Simulation summary

Experimentally, GaN (P63mc) has a band gap of 3.39 eV (bulk). With HSE06@PBE, we obtain for GaN (P6₃/mmc) a calculated bandgap of 2.49 eV.

Calculations on C₂Ge₂Si₃Zr (P3m1) with DFT-LDA yield an atomic volume of 14.7 Å³/atom.

Calculations on MgLaYO4 (I4mm) with GGA-PBEsol yield an atomic volume of 12.6 Å³/atom.

Calculations on O₂SSnSr (P4/mmm) with GGA-PBEsol yield an atomic volume of 17.0 Å³/atom.

Calculations on Hg₄SSe₃ (P3m1) with revTPSS (remark: doubtful: it includes the strain energy of another functional's geometry) yield an E_f of -0.13 eV per atom.

Measurements on unstrained CuTi (P4/mmm) find a volume of 14.08 Å³/atom (diffraction). Calculations on CuTi (Amm2) (-1% [100] uniaxial strain) with r²SCAN yield an atomic volume of 14.3 Å³/atom.

Calculations on CaO₃Pb (I4/mcm) with r²SCAN yield an E_f of -1.86 eV per atom.

Calculations on Al₄CuMgO₈ (F4̄3m) with GGA-PBE yield a crystallographic density Dx of 3.945 g/cc, an average nearest-neighbour interatomic distance of 1.937 angstrom, an a of 8.169 angstrom and a Cu-site bond length averaged over the 4 nearest neighbours of 1.976 angstrom.

With RPBE, we obtain for CuCo3 (Cmmm) an atomic volume of 11.5 Å³/atom.

Experimentally, unstrained BN (hexagonal, P63/mmc) has a band gap of 6.4 eV (approximate). With rVV10, we obtain for BN (Fmm2) (-1.2% [100] uniaxial strain) a calculated bandgap of 3.34 eV.

With PBE+U, we obtain for F₂Mn₃O₁₂Ta₄ (R3̄m) a largest on-site spin moment of 4.690 μ_B.

With GGA-PBEsol, we obtain for LiNaP₂Se₄ (Cm) a crystallographic density Dx of 3.936 g/cc, an average nearest-neighbour interatomic distance of 2.366 angstrom, an a of 5.452 angstrom, a unit-cell parameter b of 5.363 angstrom, a length of lattice vector c of 11.81 angstrom and an interaxial angle β in the conventional cell of 94.61 degrees.

With GGA-PBE, we obtain for HfO₈Ti₃ (Cmmm) (-0.75% [010] uniaxial strain) an atomic volume of 11.1 Å³/atom.

In the lab, LaLuO3 (perovskite, Pnma) shows a static permittivity of 22 (single crystal). With GGA-PBEsol, we obtain for LaLuO₃ (P3m1) a total (electronic + ionic) dielectric constant of 21.2.

Calculations on Al₄S₃Se₃ (P2/m) (-0.75% [100] uniaxial strain) with MACE-MPA-0+D3(BJ) (machine-learned potential) yield an E_strained − E_unstrained of 0.408 meV/atom and a uniaxial tensile stress (negative in compression) of -0.891 GPa.

Calculations on CrMoS₁₂TeW (P4) with GGA-PBEsol yield an E_f of -0.19 eV per atom.

In the lab, unstrained NaCl (Fm-3m) shows a band gap of 8.5 eV. With PBE+D3, we obtain for rock-salt NaCl (Fm-3m) (on the lattice of AgCl) a calculated Eg^dir of 5.344 eV.

Calculations on FNaNb₄O₅ (P4/mmm) ((001)-plane biaxial strain: +2%, cell clamped out of plane) with r²SCAN yield an electronic DOS in a window of about ±0.4 eV centered on the Fermi energy of 0.210 states/eV per atom, an E_strained − E_unstrained of 15.62 meV/atom and a half-trace of the in-plane stress tensor (compression negative) of 9.592 GPa.

With GGA-PBE, we obtain for a sheet of GaAsP2 (+0.75% uniaxial strain along a shortest lattice vector) (remark: doubtful) an electron affinity (EA) of 5.22 eV.

Calculations on CoNi₂Si₆ (Immm) with GGA-PBE yield an E_f of -0.37 eV per atom.

With MACE-MPA-0 (machine-learned potential), we obtain for As₃BiNi₄ (Pmm2) (-0.5% [100] uniaxial strain) an atomic volume of 15.8 Å³/atom.

Calculations on GeO₈Sn₃ (P4̄m2) with PW91 yield an average electron effective mass of 0.22 m0.

With SevenNet-l3i5 (machine-learned potential), we obtain for AgCuInPt (Pmmm) an E_f of -0.17 eV per atom.

With MACE-MPA-0 (machine-learned potential), we obtain for K2BiNbO6 (Fm-3m) a bulk modulus K of 122 GPa.

Calculations on HfSnTe2Se2 (C2) (-1.5% uniaxial strain along [100]) with GLLB-SC yield a reciprocal of the direction-averaged inverse hole effective mass of 0.694 m0.

Calculations on O₄Sn₃Zn (P4mm) (external pressure of 1.5 GPa) with r2SCAN+rVV10 yield a reciprocal of the direction-averaged inverse hole effective mass of 0.876 m0.

Calculations on Ca₃SSe₂ (P6̄m2) (P6̄m2 ordered phase, 25% dissimilar pairs) with RPBE (remark: doubtful: it includes the strain energy of another functional's geometry) yield an E_f of -1.92 eV per atom.

Calculations on Si₃Sn₂ (Imm2) with GGA-PBE yield a bulk modulus K of 60 GPa.

Calculations on CoMn (Pm3̄m) with PET-OMat-S (machine-learned potential) yield a vL (polycrystal) of 6.008 km s⁻¹, a transverse elastic wave velocity in the polycrystal of 3.435 km s⁻¹ and an elastic Debye temperature θD of 502.2 K.

Calculations on GeTa4C4Sn (Imm2) with GGA-PBEsol yield an E_f of 0.39 eV per atom.

With GGA-PBEsol, we obtain for NTa (P6₃/mmc) (at the lattice parameters of MoN) an average nearest-neighbour interatomic distance of 2.156 angstrom and a Ta-site bond length averaged over the 6 nearest neighbours of 2.156 angstrom.

With DFT-LDA, we obtain for MnFe5Se6 (P-3m1) (+2.4% biaxial strain in the (0001) plane) an a of 3.567 angstrom, a length of lattice vector c of 15.07 angstrom, a crystallographic density Dx of 8.077 g/cc, an average nearest-neighbour interatomic distance of 2.389 angstrom, a shortest center-to-vertex distance in the Se coordination polyhedron of 2.352 angstrom and a distance from selenium to the furthest atom in its first coordination sphere of 2.495 angstrom.